Simulation summary

Compound; Symmetry; System; measured; Theory; V/N [Å3/atom]
LuNbO4; I41/amd; -; -; PBEsol; 13.7
SnSiGe2; Fmm2, no. 42; +3% (001) biaxial strain; -; PBEsol; 27.0
SnPb3Se2Te2; Pm, no. 6; -; -; SevenNet-0 (machine-learned potential); 32.6
Co2Al13Cd; Amm2, no. 38; +1% (001) biaxial strain; -; WC; 16.0
ZrTa2B3; P-3m1, no. 164; -; -; MACE-MPA-0 (machine-learned potential); 12.9
tetragonal BiOCl; P4/nmm; -; volume = 18.49 Å³/atom (293 K, diffraction); MACE-MPA-0+D3(BJ) (machine-learned potential); 18.6
Pb3C2Ge; Pm, no. 6; -; -; PET-OMat-S (machine-learned potential); 23.5
BaGeSi; R3m; -; -; PBE+D3; 28.2
BFO; P4mm, no. 99; +4.5% (001) biaxial strain; unstrained BiFeO3 (R3c): volume = 12.40 Å³/atom (10 K, diffraction); rev-vdW-DF2; 13.3
KLaO2; R-3m, no. 166; +2.4% (10-10) biaxial strain; unstrained KLaO2 (R-3m): volume = 18.49 Å³/atom (diffraction); PET-OMat-S+D3(BJ) (machine-learned potential); 19.0
TlO4Cl; F-43m; +0.75% biaxial strain in the (110) plane; unstrained TlO4Cl (F-43m): volume = 18.36 Å³/atom (diffraction); LDA; 16.7
Hf4NbN5; I4/mmm, no. 139; +1.2% (100) biaxial strain; -; PBE; 11.7
molybdenum diboride; P63/mmc, no. 194; -; MoB2 (P6/mmm): volume = 8.36 Å³/atom (diffraction); MACE-MPA-0 (machine-learned potential); 9.2
In4PAs3; Pmm2; -; -; PET-OMat-S (machine-learned potential); 28.8
Ge3N2; R-3m; -; -; PET-MAD-S 1.6 (machine-learned potential); 12.8
L12 PtAu3; Pm-3m; -; -; PBE; 17.5